compound; symmetry; measured; functional; B_0 [GPa]
ScSnO2; R-3m; -; r2SCAN; 128
magnesium aluminium oxide; P2_1/c, no. 14; MgAl2O4 (cubic spinel, Fd-3m): bulk modulus = 194 GPa (single crystal, high-pressure single-crystal XRD); r2SCAN; 107